First-principles data

Q: What does GGA-PBEsol give for VW2Si6 in No. 21?
A: The lowest Γ-point phonon frequency excluding acoustic modes (imaginary reported as negative) is 151.3 cm^-1, the electron-phonon coupling constant λ is 0.210 and the mean free path of electrons at 300 K is 9.456 nm.

Task: estimate the SCAN+rVV10 result for CuAgF6 in No. 149 (+2.4% shear deformation between [11-20] and [1-100]).
Answer: calculated band gap 0.88 eV

Task: estimate the r²SCAN result for PdNi2Cd3 in P4/mmm.
Answer: V/N 15.4 A^3/atom

Q: What does HSE give for Al4Sc3YGe4 in No. 8?
A: The ΔH_f is -0.67 eV per atom.

Q: What does AM05 give for Al3Ga2P4As in No. 44?
A: The calculated band gap is 1.47 eV.

Q: What does optB88-vdW give for Pd5IrAs in No. 123?
A: The electronic density of states near the Fermi level (within about 0.2 eV) is 1.113 states/eV per atom, the spin polarization ratio near the Fermi energy is -30.06 % and the maximum atom-resolved spin moment is 0.748 μB.

Task: estimate the DSH result for Pb3BaS4 in No. 65.
Answer: calculated minimum direct band gap 1.442 eV

Task: estimate the DD-RSH-CAM result for Zn2CdMgO4 in No. 65 (+0.75% shear deformation between [010] and [001]).
Answer: calculated band gap 3.50 eV

Task: estimate the MACE-MPA-0+D3(BJ) (machine-learned potential) result for ScGeNO2 in No. 74.
Answer: V/N 10.0 A^3/atom

Q: What does PBE0 give for Rb2Pt in Fm-3m?
A: The calculated minimum direct band gap is 3.012 eV.

When unstrained AlCoMn2 (F-43m) is measured, the saturation moment per atom is 0.4875 μB (polycrystal, 5 K, SQUID).
Task: estimate the GGA-PBEsol result for AlCoMn2 in No. 216 (-1% uniaxial deformation along [001]) (remark: doubtful).
Answer: magnetic moment per atom 0.50 μB per atom

Q: What does DFT-LDA give for Ti3TaC4 in No. 221?
A: The electronic density of states near the Fermi level (within about 0.2 eV) is 0.231 states/eV per atom.

Task: estimate the vdW-DF2 result for LaY2LuO6 in P3m1.
Answer: ΔH_f -3.85 eV per atom

Task: estimate the r²SCAN result for CoTi2 in No. 139 (pressure: 4 GPa).
Answer: relative change in volume ΔV/V_0 -2.715 %

Measurements on unstrained KH (Fm-3m) find a volume of 23.15 Å³/atom (diffraction).
Task: estimate the PBE0 result for CsCl-type KH in Pm-3m (-1.2% biaxial strain in the (001) plane).
Answer: V/N 19.0 A^3/atom

Task: estimate the HSE result for CuPt5 in No. 189.
Answer: ΔH_f 0.00 eV per atom

Q: What does r²SCAN give for Al4NP2As in Pmm2 (+0.5% uniaxial strain along [001]) (remark: doubtful)?
A: The ε(0) is 11.3.

Task: estimate the r²SCAN result for Mg2BaN2 in No. 164.
Answer: Γ-point frequency of the computational cell's topmost phonon branch 505.4 cm^-1

Task: estimate the GGA-PBEsol result for In2BaO2 in No. 141 (cell parameters taken from BaAu2O2) (remark: without LO-TO splitting).
Answer: maximum zone-center phonon frequency (no LO-TO splitting) 473 cm^-1

Q: What does DD-r2SCANH give for Mg2Ba2SeS3 in No. 25 (+2% uniaxial deformation along [001])?
A: The calculated band gap is 3.72 eV.

Q: What does PET-MAD-S 1.6+D3(BJ) (machine-learned potential) give for TaLi3SSe3 in No. 160?
A: The ΔH_f is -1.20 eV per atom.

Task: estimate the WC result for GaAgPt2 in No. 139.
Answer: lowest Γ-point phonon frequency excluding acoustic modes (imaginary reported as negative) 101.4 cm^-1

Q: What does PET-OMat-S (machine-learned potential) give for Pb5Sn2Si in No. 160?
A: The ΔH_f is 0.29 eV per atom.

Q: What does HSE give for WMgN2 in No. 186?
A: The CBM effective mass is 0.46 m_e.